First-principles data

formula & space group & system & expt. & theory & remark & calculated VBM–CBM gap [eV] \\
\hline
delta2-MoN & - & +3% [11-20] uniaxial strain & unstrained MoN (hexagonal, ordered, P63mc): band gap 0 eV (a metal, no gap) & revTPSS & - & 0.0 \\
ordered W$_{0.25}$Mo$_{0.75}$Te$_2$ & Pm, #6 & - & - & PBE+rVV10L & - & 0.0 \\
B$_4$AlNP$_4$ & R3m, #160 & - & - & GFN1-xTB (tight binding) & - & 1.2 \\
PtTiSe$_4$ & P2/m, #10 & - & - & PBEsol & - & 0.0 \\
ordered Mg$_{0.2}$Cd$_{0.8}$Se$_{0.4}$Te$_{0.6}$ & I-4m2, #119 & - & - & HSE06 & - & 1.7 \\
Pt$_2$Y$_2$SiTe & R3m, #160 & - & - & PBE & - & 0.0 \\
wurtzite ZnTe & - & at a pressure of 2 GPa & ZnTe (P63mc): band gap 2.3 eV (nanostructure, micro-photoluminescence of single nanowires at room temperature) & revPBE & - & 1.6 \\
NiCoFe & I4mm, #107 & at a pressure of 12 GPa & - & PBE & - & 0.0 \\
GeSe & - & 2D sheet, uniaxial ε = +4.8% along the shortest lattice translation & - & HSEsol & doubtful: the k-points may have missed a band edge, or a crossing of bands & 1.0 \\
In5PAs4 & Cm & -1.5% biaxial strain in the (001) plane & - & AM05 & - & 0.0 \\
ordered MoSe$_{1.25}$S$_{0.75}$ & Cm, #8 & +0.5% [010] uniaxial strain & - & HSE06@PBE & - & 1.3 \\
AlLuO$_3$ & P6$_3$/mmc, #194 & - & - & PBE & - & 3.3 \\
SnPbSi & Cm & - & - & PBEsol & - & 0.0 \\
TaVO5 & P2/m & +1% biaxial strain in the (001) plane & - & GLLB-SC & - & 2.0 \\
YGaN2 & P3m1 & - & - & GW (G0W0 from PBEsol) & - & 1.7 \\
CdZnSi2O6 & R3 & +3% uniaxial strain along [1-100] & - & HSE06@PBE & - & 4.7 \\
GaAgS$_2$ & Pmn2$_1$, #31 & - & GaAgS2 (I-42d): band gap 2.64 eV (300 K, direct, absorption) & WC & - & 0.0 \\
PdPt$_2$Si & Pmc2$_1$, #26 & - & - & PBE & - & 0.0 \\
Cd3NSb & Pmmm & - & - & PBE & - & 0.0 \\
ordered Hf$_{1.5}$Ti$_{1.5}$N$_2$O$_3$ & Cm, #8 & (001) biaxial strain, ε$_∥$ = +2.4%, ε$_⊥$ = 0 & - & r²SCAN & - & 2.3 \\
SnZnCdO$_4$ & Imma, #74 & - & - & PBEsol & - & 0.4 \\
CsGeI$_3$ & P4/mbm, #127 & lattice fixed to that of CsSnI$_3$ & CsGeI3 (phase not stated): band gap 1.6 eV (298 K, direct, p-type, approximate) & PBE0@PBE & - & 2.1 \\
Zn$_2$CdMg$_3$O$_6$ & Cm, #8 & - & - & LDA & - & 1.2 \\
ordered HgS$_{0.8}$Te$_{0.2}$ & I-4m2, #119 & biaxially strained by +3% in the (100) plane & - & r²SCAN & - & 0.0 \\